AlInN2 in R-3m, No. 166 by PBE → volume 10.7 Å³ per atom
HfTa4C2N3 in R3m, No. 160, pressure: 8 GPa by WC → density of states within about 0.2 eV of the Fermi level 0.285 states/eV per atom
NbMoS3Se in P3m1, No. 156, uniaxial strain ε = +1% along [1-100] by PBE+D3(BJ) → volume 18.6 Å³ per atom
zhangpeishanite (BaFCl) by r2SCAN+D3(BJ) → static permittivity 8.0
copper, pressure: 6 GPa by PBEsol → volume 11.0 Å³ per atom [experiment: Cu (Fm-3m) at ambient pressure: volume 11.83 Å³/atom (diffraction)]
Cu2ScGaO4 in P-3m1, No. 164 by PBE → energy of formation -1.81 eV per atom
MgBi2TiO6 in R-3, No. 148, biaxial ε_∥ = +1.5%, (0001) plane by B3LYP → computed smallest direct gap 4.172 eV
Cu2GaAlO4 in P-3m1, No. 164, biaxial ε_∥ = +1%, (0001) plane by LDA → computed smallest direct gap 2.108 eV
Ni3Si in Pm-3m, +2% biaxial strain in the (001) plane by PBEsol (remark: without LO-TO splitting) → top optical phonon 332 cm⁻¹
gamma titanium aluminide by PW91 → density of states within about 0.2 eV of the Fermi level 0.892 states/eV per atom, mean Fermi velocity 3.721 10⁵ m/s
LaYPt4Si4 in Cmmm, No. 65 by PBEsol → density of states within about 0.2 eV of the Fermi level 0.359 states/eV per atom
ScAl7N8 in Cm, No. 8 by PBEsol → hole mass (harmonic mean over directions) 3.972 m_e
NaTiNCl in R3m, No. 160 by revPBE → mean Fermi velocity 1.609 10⁵ m/s, largest spin moment on one atom 0.916 μB
TiO2 in P42/nmc, on the lattice of HfO2 by PBE → computed smallest direct gap 2.202 eV [experiment: unstrained TiO2 (anatase, I41/amd): smallest direct gap 3.5 eV]
Nb2MoReSeS7, sheet by PBEsol → density of states within about 0.2 eV of the Fermi level 0.330 states/eV per atom
Ta3Mo3N4 in P4mm, No. 99 by PBEsol → volume 11.4 Å³ per atom